Simulation summary

According to rev-vdW-DF2, SO2 [Aea2] has a volume of 18 Å³ per atom. Experiment gives it a volume of 18.45 Å³/atom (143 K, diffraction).
According to Meep, on r²SCAN, PbTh2O2 [I4/mmm, tetragonal] has a wire-grid extinction ratio at 365 nm of 25.8 dB and a wire-grid transmittance at 365 nm of 65 %.
At the r²SCAN, from the optical spectrum level, Ca2Y6SbSe7 [R-3m] shows a plasma energy of the free electrons of 2.97 eV.
At the r2SCAN meta-GGA level, DyYbMg4Cd2 [P-4m2, tetragonal] shows a mean linear thermal expansion at 300 K in the full quasi-harmonic approximation by r2SCAN of 20.8 10⁻⁶/K, a share of the positive part of the expansion at 300 K that modes with a negative Grüneisen parameter cancel, by r2SCAN of 0.00 % and a product of Young's modulus and the square of r2SCAN's mean linear expansion at 300 K of 25.8 J/(m³ K²).
According to r²SCAN+rVV10, HfTe [P-6m2, hexagonal] has a formation energy of -0.8 eV per atom.
At the r²SCAN+rVV10 level, Se2S [P2/c, monoclinic] shows a volume of 27 Å³ per atom.
At the HSE06 hybrid DFT level, MgNiP2O7 [P1, triclinic] shows a volume of 11 Å³ per atom.
According to r²SCANh, Ga2GeS [I-42d] has a calculated band gap of 1.7 eV.
At the phonons alone in r²SCAN, at 300 K level, Ta5B12 [R-3m] shows a mean free path of electrons at 300 K in r2SCAN of 19.1 nm.
According to GGA-PBEsol, LaScPd2Bi2 [R3m, rhombohedral] has a volume of 24 Å³ per atom.
According to r²SCAN+rVV10, Tl2LaBr5 [Pnma, orthorhombic] has a bulk modulus of 24 GPa.
At the Boltzmann equation in PET-MAD, on a structure that the potential relaxed and DFT didn't level, NaAg3Ni2O6 [C2/m, monoclinic] (temperature: 300) shows a share of the lattice thermal conductivity that is tunnelling between modes at 300 K by the Boltzmann equation in a learned potential of 2.29 %, a share of the heat-carrying phonons' scattering that is by four-phonon collisions at 300 K by the Boltzmann equation in a learned potential of 11.8 %, a free path beyond which half of the heat is carried at 300 K by the Boltzmann equation in a learned potential of 25.4 nm, a lattice thermal conductivity along a at 300 K by the Boltzmann equation in a learned potential of 10.71 W/(m K), a lattice thermal conductivity along b at 300 K by the Boltzmann equation in a learned potential of 10.14 W/(m K) and a lattice thermal conductivity along c at 300 K by the Boltzmann equation in a learned potential of 17.83 W/(m K).
At the r²SCAN+U level, CuPt2TiO7 [P2/m, monoclinic] shows a density of 8.48 g/cm³ and a states at Fermi level of 0.075 per eV per atom.
According to r²SCAN, from the Fermi surface, KBa3Hf2Nb2O12 [P-4m2, tetragonal] has a mean plasma frequency of 2.50 eV.
At the phonons at Γ and the response to a field (r²SCAN+rVV10) level, GaAlTe2 [R3m, rhombohedral] (temperature: 600, bands: hse06, carriers: electrons, doping: 19) shows a static permittivity, as AMSET was given it of 9.4 and a polar phonon's effective energy of 30 meV.
According to r²SCAN, from the Fermi surface, ScHf3N4 [Pm-3m, cubic] has a mean plasma frequency of 8.01 eV.
According to r2SCAN meta-GGA, Li10Au3Ge3Te2 [R3m, rhombohedral] (wavelength: 633, thickness: 10) has a least plasma energy over polarisations of 0.44 eV, a ratio of the second-greatest to the greatest of the three principal plasma energies of 1, a reflectance at 633 nm of 29 %, a plasmonic quality −ε1/ε2 at 633 nm of 0.00, a lightness L* of 58 and a redness a* of 3.
According to Boltzmann equation in r²SCAN, PtGa2O5 [C2/m, monoclinic] (temperature: 300) has a mean lattice thermal conductivity in r2SCAN at 300 K of 17.9 W/(m K), a lattice thermal conductivity in its worst direction at 300 K by the Boltzmann equation in r2SCAN of 6.61 W/(m K), a ratio of the best direction's lattice thermal conductivity to the worst's at 300 K by the Boltzmann equation in r2SCAN of 4.86, a mean width of the phonons, as a share of their frequency, at 300 K by the Boltzmann equation in r2SCAN of 1.07 % and a share of the lattice thermal conductivity that is tunnelling between modes at 300 K by the Boltzmann equation in r2SCAN of 1.53 %.
At the vdW-DF-cx level, Zn2GaAl2 [I4/mmm, tetragonal] shows a formation energy of 0.0 eV per atom.
According to r²SCAN+rVV10, Rb2HgSiTe4 [C2, monoclinic] has a formation energy of -0.6 eV per atom.
At the r2SCAN meta-GGA level, ScAl7As [P4/nmm, tetragonal] shows a formation energy of -0.2 eV per atom.
At the r2SCAN meta-GGA level, B2 FeSi shows a product of λ and the phonons' mean square energy in r2SCAN, with any correction for spin-orbit coupling of 35 meV² and a logarithmic mean energy of the phonons that couple in r2SCAN, with any correction for spin-orbit coupling of 16.9 meV.
According to r2SCAN meta-GGA, the (100) surface of LiTiO2 [I41/amd] has a surface energy of 1.1 J/m².
At the HSE06 hybrid DFT level, Zn5Be3Te8 [P-4, tetragonal] shows a calculated least direct gap of 2.76 eV, a calculated band gap with spin-orbit coupling of 2.45 eV, a density of 5.42 g/cm³ and an energy above competing phases of 14 meV/atom.